Computed values

At the PBEsol level, MgGa2ZrN4 in R3m shows a formation enthalpy of -0.95 eV per atom.

Experimentally, LiBO2 (P21/c) has an optical gap of 7.56 eV (vacuum-UV transmission cutoff). According to an optimally tuned hybrid, tetragonal LiBO2 has a calculated bandgap energy of 11.10 eV.